First-principles data

1. SnHfS4 (space group P-3m1): vdW-DF-cx theoretical bandgap energy 0.73 eV
2. SnAl2BaO6 (space group P-3m1): HSE06+D3(BJ) theoretical bandgap energy 2.69 eV
3. Sn2HfSSe5 (space group P3m1): HSE06+D3(BJ) theoretical bandgap energy 1.27 eV
4. CuAu-ordered Ga0.5Al0.5N: HSE06 theoretical bandgap energy 4.18 eV
5. AgCu2Al2 (space group P3m1): PBEsol theoretical bandgap energy 0.00 eV
6. RuW2NbC4 (space group Cmm2): HSE12s+SOC theoretical bandgap energy 0.00 eV
7. ZrPtIn (space group P63/mmc): HISS theoretical bandgap energy 0.00 eV
8. WHg2MgN4 (space group I-42m): M11 theoretical bandgap energy 6.05 eV
9. MoF3 (space group C2/m): HSE06 theoretical bandgap energy 1.35 eV
10. S (space group C2221), +1.5% biaxial strain in the (001) plane: HSE06+D3 theoretical bandgap energy 2.95 eV; vs experimental value: unstrained S (Fddd): band gap = 2.5 eV
11. Ag2Pt3Ba (space group P6/mmm): SCAN theoretical bandgap energy 0.00 eV
12. Zn2ZrGe (space group I4/mmm): HSE06 theoretical bandgap energy 0.00 eV
13. rhombohedral Sb2Te3, +3.6% shear, axes [11-20] and [0001]: r2SCAN+D3(BJ) theoretical bandgap energy 0.29 eV; vs experimental value: unstrained Sb2Te3 (R-3m): band gap = 0.28 eV
14. AgSrAsO4 (space group Cmcm): HSE06 theoretical bandgap energy 3.18 eV
15. PtCoSe4 (space group P2/m), under uniaxial strain of +3% in the [010] direction: LDA theoretical bandgap energy 0.00 eV
16. BeLiP (space group P4/nmm), under uniaxial strain of +1.5% in the [001] direction: GW (G0W0@PBE) theoretical bandgap energy 2.02 eV
17. Sr5BaSi2O10 (space group Fmm2), biaxially strained by -3.6% in the (001) plane, cell otherwise fixed: SOGGA11 theoretical bandgap energy 4.17 eV
18. In2ZrY2 (space group Immm): HSEsol theoretical bandgap energy 0.00 eV
19. CdZnFr2I6 (space group P-3m1): r2SCAN theoretical bandgap energy 2.38 eV
20. NiRuMoW (space group P-1): HSE06 theoretical bandgap energy 0.00 eV
21. ZnSiS3 (space group R-3): evGW0@r2SCAN theoretical bandgap energy 3.10 eV
22. MoW2GeC4 (space group P3m1), (11-20)-plane biaxial strain: -1%: HSE06 theoretical bandgap energy 0.00 eV
23. zircon-type TiSiO4: HSE06 theoretical bandgap energy 4.41 eV
24. PdBaSiGe2 (space group Fmm2): HSE06 theoretical bandgap energy 0.00 eV
25. GaBr2I (space group C2/m): HISS theoretical bandgap energy 2.78 eV
26. BaSrLaRuO6 (space group R3): PBEsol+DMFT (remark: not the ground state) theoretical bandgap energy 1.28 eV
27. ordered BaSe0.25Te0.75 (space group Cmmm): QSGW theoretical bandgap energy 2.84 eV
28. SrLiO2 (space group P4/mmm): HSEsol+SOC theoretical bandgap energy 0.00 eV
29. Be2MgCdSe4 (space group I-4): LDA theoretical bandgap energy 2.34 eV
30. ZrSr6O8 (space group Fm-3m): DD-RSH-CAM+SOC theoretical bandgap energy 6.93 eV
31. AgCuY2Se4 (space group Cm): HSE06 theoretical bandgap energy 2.32 eV
32. ordered CdBr1.25Cl0.75 (space group Pm): MS1 theoretical bandgap energy 3.61 eV